Computed values

In3Al2GaN3As3 (Cm, monoclinic) / PET-MAD-S 1.6 (machine-learned potential) / V/N 19 Å3/atom
KTi2CP (P4mm, tetragonal) / PBEsol / V/N 21 Å3/atom
rock-salt LiCl (Fm-3m) / PET-MAD-S 1.6 (machine-learned potential) / V/N 17 Å3/atom; vs experimental value: volume 17.00 Å³/atom (diffraction)
Ba2HfPbO6 (P4/mmm), at 2.5 GPa / LDA / V/N 14 Å3/atom
Ru6Ir (P-3m1, trigonal), (10-10)-plane biaxial strain: +1.6% / GFN1-xTB (tight binding) / V/N 15 Å3/atom
NaSrHg2 (Fm-3m, cubic) / PET-OMAD-S (machine-learned potential) / V/N 27 Å3/atom
ordered In0.75Ga0.25P0.25As0.75 (Pmm2, orthorhombic) / PBE+D3(BJ) / V/N 26 Å3/atom
ordered Ga3.5Al0.5NP3 (R3m, rhombohedral) / GFN1-xTB (tight binding) / V/N 20 Å3/atom
ordered AlAs0.5Sb0.5 (P3m1, trigonal) / PET-MAD-S 1.6 (machine-learned potential) / V/N 26 Å3/atom
Ru2PtNi (P-6m2, hexagonal) / r²SCAN+rVV10 / V/N 13 Å3/atom
NbW2ReS8 (Pmm2, orthorhombic) / GFN1-xTB (tight binding) (remark: doubtful: it relaxed to a cell whose proportions differ from the given one's by over 8%) / V/N 17 Å3/atom
In7P5As2 (Imm2, orthorhombic), Imm2 atomic arrangement with 43% mixed pairs / PET-OMat-S (machine-learned potential) / V/N 27 Å3/atom
Cd3Hg2Zn2Te7 (R3m), +2.25% biaxial strain in the (0001) plane / CHGNet 0.3.0 (machine-learned potential) / V/N 35 Å3/atom
Hf4AuAgAl6 (C2/m, monoclinic), (001)-plane biaxial strain: +1% / MACE-MPA-0 (machine-learned potential) / V/N 18 Å3/atom
MnNiCr2O6 (R3, rhombohedral) / PBE+U / V/N 10 Å3/atom
YTi4Cu3O12 (Im-3, cubic), under uniaxial strain of -0.8% in the [111] direction / CHGNet 0.3.0 (machine-learned potential) / V/N 10 Å3/atom